Simulation summary

TiGeO4 in I-4m2 | r2SCAN | formation energy -2.52 eV per atom
PdMg2Sr in R3m | r2SCAN | formation energy -0.35 eV per atom
MgRh2Ca2 in Immm | PET-OMAD-S (machine-learned potential) | frequency of the lowest Γ-point optical mode (negative values denote imaginary frequencies) 76.87 1/cm
Ga2Pb2O5 in Ima2 | PBEsol | hole conductivity effective mass (directional harmonic mean) 0.653 mₑ | polycrystalline shear modulus in the Voigt-Reuss-Hill approximation 41.90 GPa | VRH Young's modulus 112.6 GPa | maximum zone-centre vibrational frequency of the computational cell 768.0 1/cm | VRH Poisson's ratio 0.344 | speed of sound (longitudinal, polycrystalline) 4.516 km/s
SiO2 in C222_1, under an applied pressure of 2 GPa | non-SCC DFTB (tight binding) | volume per atom 12.6 Å^3/atom [lab value: SiO2 (C2221) at ambient pressure: volume = 15.08 Å³/atom (diffraction)]
LiGeP in P3m1 | MS2 | volume per atom 18.9 Å^3/atom
AlPd2 in C2/m | r2SCAN | volumetric mass density 9.054 g/cm³ | mean NN distance 2.502 Å | unit-cell edge length a 9.860 Å | b-axis lattice constant 2.885 Å | lattice parameter c 7.043 Å | lattice angle β of the conventional cell 118.6 degrees [lab value: AlPd2 (Pnma): density = 9.339 g/cm³ (X-ray)]
ordered PbSi0.5Ge1.5 in P3m1 | PET-MAD-S 1.6 (machine-learned potential) | volume per atom 28.4 Å^3/atom
LaCaSbTe in R3m | MVS | hole conductivity effective mass (directional harmonic mean) 0.587 mₑ
Ti2PbO5 in Pmmn | TPSSh | computed energy band gap 3.27 eV
Bi2Ba2O5 in P2_1/c | PBEsol | computed minimum direct energy gap 1.995 eV
Al4InCuO8 in F-43m | HSE06 (remark: doubtful: it includes the strain energy of another functional's geometry) | formation energy -2.57 eV per atom
ZnHgCdTe3 in Pmm2 | Stillinger-Weber (force field) (remark: without LO-TO splitting) | highest phonon wavenumber at q = 0 (without LO–TO splitting) 260 1/cm
AgNa2AsO4 in I-4 | r2SCAN | hole conductivity effective mass (directional harmonic mean) 2.487 mₑ
TlRbSb2S4 in C2 | r2SCANh+SOC | computed minimum direct energy gap 1.990 eV
CdRb2F2Br2 in I4/mmm, keeping the Rb2CdF2Cl2 lattice | r2SCAN (remark: without LO-TO splitting) | highest phonon wavenumber at q = 0 (without LO–TO splitting) 316 1/cm
SnCuSbTe in R3m | MS-PBEl | volume per atom 29.9 Å^3/atom
alpha-Ta2C | HSE06 | formation energy -0.79 eV per atom [lab value: formation enthalpy = -48.5 kcal/mol (298 K)]
MgKAsCl6 in P312 | PET-MAD-S 1.6 (machine-learned potential) | single-crystal elastic constant C44 9.07 GPa | VRH Poisson's ratio 0.292 | speed of sound (longitudinal, polycrystalline) 3.657 km/s | v_t (polycrystal) 1.981 km/s | Debye temperature (elastic) 216.4 K
hexagonal VB2 | PBEsol | volume per atom 7.7 Å^3/atom [lab value: volume = 7.93 Å³/atom (295 K, diffraction)]
VSTe in R-3m | r2SCAN+D3(BJ) | electronic density of states near the Fermi level (within about 0.2 eV) 0.579 states/eV per atom | degree of spin polarisation around E_F 72.43 % | maximum site-projected spin moment 1.484 μB
ScInS2 in R3m | HSE06 | computed energy band gap 0.88 eV
NaGeO6I in P312, -1% biaxial strain parallel to (0001) | r2SCAN | energy difference ΔE with respect to the unstrained lattice 2.690 meV/atom | average in-plane stress (σ_xx + σ_yy)/2 (tensile > 0) -3.495 GPa
W4C3 in R3m | LDA | electronic density of states near the Fermi level (within about 0.2 eV) 0.471 states/eV per atom
AcSr2NaSe4 in P2/m | MS-B86bl | volume per atom 31.4 Å^3/atom
Ti2ZnSn in I-4m2 | optPBE-vdW | electronic density of states near the Fermi level (within about 0.2 eV) 0.780 states/eV per atom | Fermi-surface average of v_F 1.903 10⁵ m/s
YCoC2 in Amm2 | r2SCAN | formation energy -0.46 eV per atom
ordered CoSn0.25Si1.75 in P-43m | r2SCAN-L | electronic density of states near the Fermi level (within about 0.4 eV) 0.356 states/eV per atom
NbLuO4 in Pban | PBEsol | formation energy -3.19 eV per atom
AgInTe2 in I-42d, at 1 GPa | HSE06 | frequency of the lowest Γ-point optical mode (negative values denote imaginary frequencies) 29.69 1/cm
SiC2As4 in Pn-3m | MS0 | volume per atom 70.8 Å^3/atom
NiRuW2 in P4/mmm | HSE06 | volume per atom 13.8 Å^3/atom